Crystal  Space group  Case  observed  Method  Remark  Result
Ni3Cd3Sb4O16  No. 14  -  -  r²SCAN+U  -  E_form -1.38 eV per atom
PtSr4  No. 64  -  -  r2SCAN  -  bandwidth of hyperbolic dispersion 0.00 eV; metric chroma (C*) 9; CIELAB L* 83; a* (redness/greenness) -3; CIELAB b* 9; minimum plasma energy over polarizations 1.80 eV
CuGd2KSe4  No. 63  -  -  r2SCAN  -  mean atomic volume 26.2 Å3/atom
Ga2TeSe2  I41md  -  -  r²SCAN+rVV10, harmonic  -  lowest phonon frequency at cell-doubling wave vectors from r2SCAN (negative values denote imaginary modes) 29 cm-1; r2SCAN wavenumber of the highest optical mode at Γ excluding the non-analytical term 288 cm-1; lowest Γ-point optical phonon frequency (r2SCAN, negative if imaginary) 47 cm-1; mean phonon wavenumber at the r²SCAN level 151 cm-1; phonon zero-point energy computed with the r2SCAN functional 28.0 meV per atom; r2SCAN ratio of the top to the bottom of the first phonon gap (1 if gapless) 1.05
ilmenite-type ZnSnO3  R-3  -  -  r²SCAN+U  -  BTE-calculated LTC along the a axis at 300 K using r2SCAN+U 7.57 W m-1 K-1; b-axis κL at 300 K from the phonon BTE with r2SCAN+U 7.57 W m-1 K-1; lattice thermal conductivity along the c axis at 300 K (BTE, r2SCAN+U) 5.91 W m-1 K-1; phonon thermal conductivity κph in the direction where it is highest, from the Boltzmann equation with r2SCAN+U at 300 K 7.57 W m-1 K-1; Λ50 (r2SCAN+U phonon BTE, 300 K) 44.9 nm; directionally averaged isotopically pure lattice thermal conductivity κ_lat at 300 K from the Boltzmann transport equation with r²SCAN+U 7.10 W m-1 K-1
La2GeCl2  R-3m  -  -  r²SCAN+rVV10  -  B0 27 GPa
Zr4AlN2  Cmcm  -  -  r²SCAN, with independent particles  -  imaginary part of the film's refractive index at 193 nm 1.95; optical constant n of the film at a wavelength of 193 nm 1.92; film thickness required to reach an optical density of 3 at 193 nm 54 nm
Pt3Ge2  No. 63  -  Pt3Ge2 (Pnma): volume 15.83 Å³/atom (diffraction)  r2SCAN  -  mean atomic volume 16.2 Å3/atom
MnCu2Te3  No. 43  -  -  r2SCAN  -  mean atomic volume 26.7 Å3/atom
Au4Mg2Sr  No. 139  -  -  r2SCAN  -  shear elastic modulus 29 GPa; E-modulus 77 GPa
ordered MgSe0.2S0.8  No. 166  temperature: 300  -  r2SCAN  -  lattice thermal conductivity along the most conductive direction at 300 K (BTE, r2SCAN) 6.77 W m-1 K-1; r2SCAN-BTE orientationally averaged lattice thermal conductivity at 300 K in the isotopically pure limit 6.32 W m-1 K-1; r2SCAN BTE 4ph share of heat-carrying phonon scattering at T = 300 K 13.8 %; phonon mean free path at 50% cumulative lattice thermal conductivity at 300 K (BTE, r2SCAN) 11.3 nm; κ_lat along the a axis at 300 K from the phonon Boltzmann equation in r2SCAN 6.77 W m-1 K-1; κph(300 K) parallel to b from the Peierls–Boltzmann equation at the r²SCAN level 6.77 W m-1 K-1
Mg3TeSe2  Cc  (010) surface  -  r²SCAN+rVV10  -  ionisation energy 6.35 eV
Pb2Ti3O8  C2/m  -  -  r²SCAN+rVV10  -  B0 95 GPa
Nd2MgNiO6  P21/c  -  -  r²SCAN+U  -  E_form -2.79 eV per atom
Sc5SbTe4  No. 166  spin-orbit: if heavy  -  derived from Eliashberg theory (on r²SCAN's linear response, with PBEsol's spin-orbit correction)  -  Jd (clean limit) 0.00 MA/cm²
BeZn3S4  No. 121  -  -  HSE06  -  calculated electronic band gap 3.92 eV
PtTeO4  P42/m  -  -  r2SCAN  -  E_form -0.55 eV per atom
delafossite cuprous ferrite  -  gap: own, wavelength: 248, period: 100, width: 30, height: 150  -  Meep, on r²SCAN+U  -  ER of the wire-grid polarizer (WGP) at 248 nm 30.8 dB; WGP transmittance at 248 nm 44 %
InPt2Se3  No. 164  -  -  r²SCAN+rVV10  -  E_form -0.51 eV per atom
Ti2GeO6  No. 162  -  -  r2SCAN  -  mean atomic volume 9.8 Å3/atom
ZnAu5Sr  No. 119  -  -  r2SCAN  -  E_form -0.45 eV per atom
NpAc6O12  No. 148  -  -  Boltzmann equation in r²SCAN  without scattering by spins  ratio of maximum to minimum directional lattice thermal conductivity at 300 K from the Boltzmann transport equation with the r2SCAN functional 1.14; lattice contribution to the thermal conductivity along the least conducting axis at 300 K, calculated by solving the BTE with the r²SCAN functional 4.14 W m-1 K-1; BTE-calculated mean phonon thermal conductivity κph at 300 K using the r²SCAN functional 4.33 W m-1 K-1; average lattice thermal conductivity at 300 K for a grain size of 50 nm (r2SCAN) 2.2 W m-1 K-1
barium yttrium oxide (BaY2O4)  No. 62  -  -  HSE06  -  E_form -3.41 eV per atom
CoBaO2  No. 152  -  -  r²SCAN+U+rVV10  -  crystal density 5.70 g/cm³; energy relative to competing phases 13 meV per atom